compound & symmetry & case & measured & functional & result \\
\hline
NiLaSi2 & Cmcm & (001)-oriented surface, 8.2 Å thick film & - & r²SCAN & work function 3.8 eV \\
MoWSeTe3 & Pm & sheet, number of layers: 1 & - & rev-vdW-DF2 & mean distance to the nearest neighbour 2.638 Å; height between the outermost atoms 3.709 Å; lattice constant a 3.471 Å; lattice constant b 6.010 Å \\
Ni4CaSrAs4 & C2/m & (010)-oriented surface, 8.2 Å thick film & - & PBEsol & work function 4.0 eV \\
zinc blende InSb & F-43m & (110)-oriented surface, 4.7 Å thick film & ionisation energy = 4.77 eV (single crystal, (110) face, photoelectric threshold) & PBE & ionization potential 4.8 eV \\
Ga3InAs2Sb2 & Amm2 & V_Ga[0] (site 1 of 2), 32-atom host supercell, chemical potentials taken from the elemental phases & - & SevenNet-l3i5 (machine-learned potential) & formation energy 1.3 eV \\
MoTi & P21/m & - & - & PBE & formation energy -0.1 eV/atom \\
Li2SbNbO6 & R-3 & (11-20)-oriented surface, 5.2 Å thick film & - & PBE & ionization potential 6.6 eV \\
GaIn2AlO6 & R3 & - & - & SevenNet-l3i5 (machine-learned potential) & elastic Debye temperature 521.9 K \\
In2TeSe & R3m & sheet, 1 layer & - & r²SCAN+D3(BJ) & computed band gap 1.6 eV \\
WTa & Cmmm & (010)-oriented surface, 4.6 Å thick film & - & MACE-MPA-0 (machine-learned potential) & surface energy 2.8 J/m2 \\
InZnScO4 & R3m & Au_Zn, 1 in every 4 substituted & - & PET-OMat-S+D3(BJ) (machine-learned potential) & substitution energy 4.3 eV \\
AlGa4P5 & I-4 & - & - & PBE & lowest optical phonon at the zone centre (negative if imaginary) 112.0 cm⁻¹ \\
Ga3AsSb2 & P3m1 & Ga_i[0], simulation box of 24 atoms & - & RPBE & density of states within about 0.4 eV of the Fermi level 0.128 states/eV per atom \\
alpha-Ti & - & (10-10)-oriented surface, 12.7 Å thick film & bulk Ti (P63/mmc): band gap = 0 eV (a metal, no gap) & PBEsol & computed band gap 0.0 eV \\
In2AsSb & P3m1 & (11-20)-oriented surface, 6.8 Å thick film & - & PBE & surface energy 0.3 J/m2 \\
δ′-Ti2N & I41/amd & (110)-oriented surface, 4.4 Å thick film & - & PBE & work function 3.3 eV \\